First-principles data

formula; space group; system; functional; remark; result; measured
calcium iridium oxide (CaIrO4); P21/c, No. 14; (010) surface, 5.1-Å-thick slab; PBEsol; -; γ_surf 0.96 J/m2; -
tantalum vanadium carbide (TaV5C6); C2/m, No. 12; (010) surface, 8.9-Å-thick slab; r2SCAN+D3(BJ); -; electronic DOS in a window of about ±0.2 eV centered on the Fermi energy 0.465 states/eV per atom; -
Pb4Se2SnTe3; Imm2, No. 44; -; HSE06; -; "a 4.477 angstrom; b 6.383 angstrom; c 22.46 angstrom; volumetric mass density 7.700 g/cc; nearest-neighbor distance averaged over all atoms 3.113 angstrom; minimum distance between any two atoms 3.011 angstrom"; -
BrClHTl; Cm, No. 8; -; HSE06; -; calculated E_g 4.22 eV; -
Cu8S15SeSn4Zn4; Cm, No. 8; -; MS0; doubtful; calculated widest gap in the density of states around E_F 0.469 eV; -
Zr-In-Al compound Zr2InAl; I-4m2, No. 119; (100) surface, 8.3-Å-thick slab; PBEsol; -; electronic DOS in a window of about ±0.2 eV centered on the Fermi energy 0.821 states/eV per atom; -
lanthanum cobalt antimonide (La3Co3Sb); P63/m, No. 176; Bi_Sb center, 1 in every 4 substituted; AM05; doubtful: it includes the strain energy of another functional's geometry; energy of substitution 0.51 eV; -
YRh2Zn3; P6/mmm; -; r2SCAN-L; -; electronic DOS in a window of about ±0.4 eV centered on the Fermi energy 0.614 states/eV per atom; -
Hf-Pt compound HfPt7; C2/m, No. 12; neutral N_i center, 32-atom supercell; PBEsol; -; electronic DOS in a window of about ±0.4 eV centered on the Fermi energy 0.856 states/eV per atom; -
Y-Zn-Ga compound Y3Zn2Ga; -; thin (110)-oriented layer, thickness ≈ 8 Å, In substituted for the outermost Ga; HSEsol; -; workfunction 3.85 eV; -
Ag-Al compound Ag5Al; Cmmm, No. 65; (010) surface, 12.1-Å-thick slab; r2SCAN; doubtful; electronic DOS in a window of about ±0.2 eV centered on the Fermi energy 0.277 states/eV per atom; -
TaNi3; -; (0001) film, about 13 Å thick; HSE12; -; calculated E_g 0.00 eV; -
lanthanum germanide (LaGe3); R-3m, No. 166; neutral Vac_Ge center (12-fold site), 48-atom supercell; r2SCAN; -; electronic DOS in a window of about ±0.4 eV centered on the Fermi energy 0.420 states/eV per atom; -
Pd4Au2Cu5; C2/m; -; HSE06; doubtful: it includes the strain energy of another functional's geometry; ΔE_f -0.17 eV atom⁻¹; -
Ca-Sc-Cu-Ga compound CaScCu2Ga2; P-3m1, No. 164; neutral Vac_Ca center, 36-atom host supercell, chemical potentials taken from the elemental phases; r2SCAN; doubtful; energy of formation 3.57 eV; -
Ag2SnSe3; -; (010) film, about 13 Å thick ({110} on the underlying cubic axes), with Te for the outermost Se; HSE06; doubtful; calculated smallest direct gap 0.221 eV; -
Ge2Si3; I-4m2, No. 119; As_Si center (site 2 of 3), 1 in every 18 substituted; WC; doubtful: it includes the strain energy of another functional's geometry; energy of substitution 0.57 eV; -
clinopyroxene CaFeGe2O6; -; -; HSE06; -; maximum local spin moment 3.690 μB; ordered moment 4.4 μB (for Fe, 4 K, neutron powder diffraction)
palladium niobium selenide (PdNb2Se6); C2/m, No. 12; -; r2SCAN+rVV10; -; electronic DOS in a window of about ±0.4 eV centered on the Fermi energy 0.189 states/eV per atom; -
HfCrRuAl; F-43m; neutral Al vacancy, 32-atom cell, from the pure elements; PBEsol; -; energy of formation 4.82 eV; -
CCaCsFO3; P-62m, No. 189; Ge_C center (site 2 of 2), 1 in every 6 substituted; r2SCAN; doubtful; energy of substitution 1.88 eV; -
V-Cr compound V4Cr; R-3m, No. 166; (10-11) surface, 6.9-Å-thick slab; r2SCAN; -; γ_surf 3.07 J/m2; -
Nb-Au compound Nb3Au2; I4/mmm, No. 139; Pb_Au center, 1 in every 10 substituted; PBEsol+DMFT; -; "long-time d-shell moment in the paramagnet (maximum over sites) 0.096 μB; maximum equal-time d-shell moment 1.758 μB"; -
Zr-Pb compound Zr5Pb3; P63/mcm, No. 193; Hf_Zr center (8-fold site), 10% Hf substitution; r2SCAN; -; electronic DOS in a window of about ±0.4 eV centered on the Fermi energy 0.653 states/eV per atom; -